First-principles data

As measured, BaMoO4 (I41/a) has a volume of 16.67 Å³/atom (298 K, diffraction). According to r2SCAN, BaMoO4 [C2/m] has a volume of 18.8 Å³ per atom.
At the r2SCAN+rVV10 shifted to the HSE06 gap level, Nd2TeS2 [P-3m1] shows a refractive index at 589 nm (across c) of 2.87 and a refractive index at 589 nm (along c) of 2.80.
According to r2SCAN shifted to the HSE06 gap + spin-orbit coupling, W3Se4S2 [P-6m2] has a refractive index at 589 nm (across c) of 4.46 and a refractive index at 589 nm (along c) of 3.11.
According to r2SCAN, Hf3Al3N [Fd-3m] has a states at Fermi level with spin-orbit coupling of 0.38 per eV per atom and a cohesive energy with spin-orbit coupling of 5.68 eV/atom.